Task: estimate the r²SCAN result for a neutral S vacancy (next to 3 Mg and 3 Y) in MgY2S3 (P-3m1) (24-atom cell).
Answer: mean radial shift ⟨Δr⟩ of the defect's first neighbours (negative if inward) -0.046 Å and maximum host-atom displacement Δr$_{max}$ 0.084 Å

Q: What does r²SCAN give for MgSc$_{4}$PdCu$_{2}$ (#166)?
A: The DOS within ~0.2 eV of E$_{F}$ is 0.713 states/eV per atom.

Q: What does HSEsol give for Cs$_{5}$CuSb$_{2}$ (#166)?
A: The calculated maximum bandgap in the neighbourhood of the Fermi energy is 1.330 eV and the calculated occupied-unoccupied gap is 1.330 eV.

Q: What does HSE give for Cs$_{2}$PdS$_{2}$ (#71)?
A: The enthalpy of formation is -1.0 eV per atom.

Q: What does vdW-DF3-opt1 give for a (010) slab of TiRu$_{6}$Si$_{5}$ (#65) (thickness t = 18.7 Å)?
A: The work function φ is 5.1 eV.

Task: estimate the HSE result for a (010) slab of CoIn$_{2}$ (#70) (thickness t = 7.0 Å).
Answer: calculated band gap 0.0 eV

Task: estimate the TM result for the (100) surface of HfAuAg (P4/nmm) (6.9 Å film).
Answer: work function φ 3.8 eV

Q: What does AFQMC give for ordered Sn$_{0.5}$Si$_{0.5}$N (#46)?
A: The cohesive energy is 5.038 eV per atom.

Task: estimate the TM result for a neutral silicon vacancy in AlB2-type ThSi$_{2}$ (24 atoms per supercell).
Answer: DOS within ~0.4 eV of E$_{F}$ 0.578 states/eV per atom

Q: What does HSE06+D3(BJ) give for Nb2W2S5Te3 (P3m1)?
A: The DOS within ~0.4 eV of E$_{F}$ is 0.375 states/eV per atom.

Task: estimate the HSEsol result for Ga substituting for Sn (site 2 of 4) in Sn4GeSi7 (P1) (1 in 12).
Answer: DOS within ~0.4 eV of E$_{F}$ 0.047 states/eV per atom

Task: estimate the HSE result for Pt$_{6}$AuGa (#123).
Answer: DOS within ~0.4 eV of E$_{F}$ 0.686 states/eV per atom

Q: What does MACE-MPA-0 (machine-learned potential) give for Ni$_{6}$TiSi$_{4}$ (#187)?
A: The enthalpy of formation is -0.6 eV per atom.

Task: estimate the r²SCAN result for a lead substitutional on indium in K$_{2}$NaInBr$_{4}$ (#10) (sublattice concentration 1/4).
Answer: ΔE$_{sub}$ 1.1 eV

Task: estimate the r²SCAN result for a (100) slab of AgSbS (#62) (thickness t = 18.5 Å).
Answer: electron affinity (EA) 4.4 eV

Q: What does HSE12 give for Li substituting for Cu (site 2 of 3) in Co2NiCu3Al6 (P1) (1 in 9) (remark: doubtful)?
A: The net spin magnetisation per cell is 7.592 μB.

Task: estimate the WC result for neutral antisite aluminum on the gold sublattice (9-fold site) in Sr$_{2}$Au$_{2}$Al (#12) (30 atoms per supercell).
Answer: DOS within ~0.4 eV of E$_{F}$ 0.634 states/eV per atom

Q: What does HSE give for Fe$_{2}$Nb$_{2}$O$_{7}$ (#12)?
A: The magnetic moment per atom is 0.7 μB per atom.

Q: What does HISS give for a zinc substitutional on silver (site 2 of 4) in Ag$_{4}$Al$_{7}$ (#1) (sublattice concentration 1/12)?
A: The DOS within ~0.4 eV of E$_{F}$ is 0.242 states/eV per atom.

Q: What does r²SCAN give for Ni$_{3}$AuSn$_{6}$ (#12)?
A: The a-axis length is 7.407 Å, the unit-cell parameter b is 4.274 Å, the lattice constant c is 12.77 Å, the ρ is 9.083 g/cm³, the nearest-neighbor distance averaged over all atoms is 2.650 Å and the average distance from Sn to its 4 nearest neighbors is 2.689 Å.

Q: What does GGA-PBEsol give for Ca$_{2}$MgTe$_{3}$ (#71)?
A: The enthalpy of formation is -1.3 eV per atom.

Q: What does MACE-MPA-0 (machine-learned potential) give for ordered Mg$_{0.2}$Cd$_{0.2}$Hg$_{0.6}$O (#8)?
A: The Debye temperature derived from elastic moduli is 217.9 K.

Task: estimate the LDA result for CaCu2GaGe (Imm2) (remark: doubtful: it includes the strain energy of another functional's geometry).
Answer: enthalpy of formation -0.3 eV per atom

Q: What does GGA-PBEsol give for a titanium substitutional on niobium in Nb$_{2}$MoZn (#123) (sublattice concentration 1/16)?
A: The ΔE$_{sub}$ is -0.5 eV.

Q: What does vdW-DF-cx give for La$_{2}$Rh$_{3}$Al (#166)?
A: The DOS within ~0.4 eV of E$_{F}$ is 0.443 states/eV per atom.

Q: What does r2SCAN+D3(BJ) give for a neutral Ir vacancy in IrGaO4 (I41md) (24-atom cell)?
A: The DOS within ~0.4 eV of E$_{F}$ is 0.518 states/eV per atom.

Task: estimate the EAM (force field) result for Ti$_{2}$WNi (#65).
Answer: compression modulus 163 GPa

Task: estimate the DD-r2SCANH result for AgAlSe$_{2}$ (#84).
Answer: calculated maximum bandgap in the neighbourhood of the Fermi energy 4.189 eV and calculated occupied-unoccupied gap 4.189 eV
As measured, AgAlSe2 (chalcopyrite, I-42d) has a band gap of 2.55 eV.

Task: estimate the PET-OMat-S (machine-learned potential) result for a boron substitutional on carbon (next to 3 Ta and 3 V) in TaNbVC$_{2}$ (#160) (sublattice concentration 1/14).
Answer: ΔE$_{sub}$ 0.3 eV

Task: estimate the SevenNet-l3i5 (machine-learned potential) result for ZrTiO4 (Cm).
Answer: enthalpy of formation -3.1 eV per atom
As measured, ZrTiO4 (orthorhombic alpha-PbO2 type, disordered, Pbcn) has a formation enthalpy of -2015 kJ/mol (powder, 298 K, oxide-melt solution calorimetry with tabulated oxide enthalpies).

Task: estimate the HSE result for InNbO$_{4}$ (#12).
Answer: minimum interatomic distance 1.787 Å

Task: estimate the HSE result for a bismuth substitutional on copper (site 1 of 2) in BaCu$_{3}$O$_{4}$ (#65) (16.7% Bi substitution) (remark: doubtful).
Answer: net spin magnetisation per cell 2 μB and maximum site-projected spin moment 0.616 μB